At the HSE06 level, HfV2O6 [#12] shows a calculated energy gap of 2.97 eV.
At the r2SCAN level, V2OsC [#194] shows a calculated energy gap of 0.00 eV.
At the r2SCAN level, Mg2O(SO4) [#12] shows a calculated energy gap of 5.35 eV.
According to HSE06, Mg2P2Se6 [R-3] has a calculated energy gap of 3.01 eV.
At the r2SCAN+rVV10 level, orthorhombic iodine [#64] shows a calculated energy gap of 1.14 eV. Experiment gives it a band gap of 1.24 eV.
At the r2SCAN level, BaLa2PtO5 [#127] shows a calculated energy gap of 2.71 eV.
According to HSE06, La3FeO6 [#36] has a calculated energy gap of 4.32 eV.
At the HSE06 level, Zn2Fe2OTe3 [#115] shows a calculated energy gap of 1.37 eV.
At the HSE06 level, potassium yttrium carbonate (KY(CO3)2) [#15] shows a calculated energy gap of 6.19 eV.
According to HSE06, Li2GeN2 [#14] has a calculated energy gap of 4.20 eV.
According to HSE06, NaFeAlH6 [#216] has a calculated energy gap of 3.89 eV.
According to r2SCAN, alpha-PbO2-type magnesium fluoride has a calculated energy gap of 8.27 eV. Experimentally, MgF2 (P42/mnm) has a band gap of 12.4 eV (reflectance).
At the r2SCAN level, GeSiO4 [#152] shows a calculated energy gap of 5.25 eV.
According to HSE06, MgTiN2 [#166] has a calculated energy gap of 1.28 eV.
At the HSE06 level, double perovskite Sr2YOsO6 shows a calculated energy gap of 2.17 eV.
According to r2SCAN+rVV10, LaCd3As3 [#194] has a calculated energy gap of 0.64 eV.
According to HSE06, KNa2BO3 [#59] has a calculated energy gap of 4.68 eV.
At the HSE06 level, magnesium hafnate (MgHfO3) [#148] shows a calculated energy gap of 6.76 eV.
At the r2SCAN+rVV10 level, BiGaS3 [P21/m] shows a calculated energy gap of 1.59 eV.
At the r2SCAN+rVV10 level, SrCu2Ga [#166] shows a calculated energy gap of 0.00 eV.
At the HSE06 level, CaMgS2 [#166] shows a calculated energy gap of 3.80 eV.
At the r2SCAN level, Ge5Si11 [#1] shows a calculated energy gap of 0.74 eV.
At the HSE06 level, HfWO4 [#13] shows a calculated energy gap of 1.28 eV.
According to HSE06, Cu2AlBSe4 [#82] has a calculated energy gap of 2.64 eV.
According to GW (G0W0@r2SCAN), chalcopyrite CdSiAs2 [I-42d] (start: r²SCAN) has a calculated energy gap of 1.57 eV. Experimentally, it has a band gap of 1.55 eV.
At the r2SCAN level, Ti2Ni3Be [#194] shows a calculated energy gap of 0.00 eV.
According to HSE06, scheelite-type SrMoO4 [I41/a] has a calculated energy gap of 5.25 eV.
According to HSE06, ZnBe2Te3 [Cc] has a calculated energy gap of 2.77 eV.
At the HSE06 level, CaMgAsF [#129] shows a calculated energy gap of 1.95 eV.
According to HSE06, ZnAlPSe [R3m] has a calculated energy gap of 2.91 eV.
At the r2SCAN+D4 level, sulfur dioxide (SO2) [#41] shows a calculated energy gap of 2.89 eV.
At the r2SCAN level, NaTlBi2 [#123] shows a calculated energy gap of 0.00 eV.